Simulation summary

[r2SCAN meta-GGA] ordered Al1.5In0.5S3 (Cm): mean atomic volume = 25.6 Å3/atom
[r2SCAN+rVV10] Sn4SiGe3Se12 (P1): calculated energy gap = 1.10 eV
[r2SCAN-L] L12 TiPd3, -2% (001) biaxial strain: mean atomic volume = 14.7 Å3/atom; vs experiment: unstrained TiPd3 (Pm-3m): volume 13.94 Å³/atom (diffraction)
[DFT (PBEsol)] Mg2BeSTe2 (Imm2): low-frequency dielectric constant = 10.5
[DFT (PBEsol)] tetragonal BaO2 (I4/mmm), +1.5% uniaxial strain along [001]: low-frequency dielectric constant = 16.5; vs experiment: unstrained BaO2 (C11, I4/mmm): static permittivity 10.7 (at 2 MHz)
[RS-DDH] AlGaSeS (Pm): calculated energy gap = 2.52 eV
[r2SCAN meta-GGA] In2Ga2As3Sb (P3m1), -0.5% (0001) biaxial strain: lattice constant a = 4.207 Å, c-axis length = 14.08 Å, mass density = 5.505 g/cm^3, average distance from each atom to its closest neighbor = 2.551 Å, minimum first-shell coordination distance d_min of As = 2.469 Å, longest center-to-vertex distance in the As coordination polyhedron = 2.629 Å
[DFT (PBEsol)] ZrTaHf2 (Fm-3m): bulk modulus B_0 = 124 GPa
[r2SCAN+D3(BJ)] AuH4WNS4 (I-4): conduction-band effective mass = 2.40 mₑ
[PET-OMat-S+D3(BJ) (machine-learned potential)] Al5PAs3Sb (R3m): lowest Γ-point phonon frequency excluding acoustic modes (imaginary reported as negative) = 41.61 1/cm
[DFT (PBEsol)] CuBiHfS4 (Imma) (remark: doubtful: the gap is so narrow that the bands may be inverted): conduction-band effective mass = 0.30 mₑ
[HSE06 hybrid DFT] BaCu2O2 (I41/amd): calculated minimum vertical band gap = 2.610 eV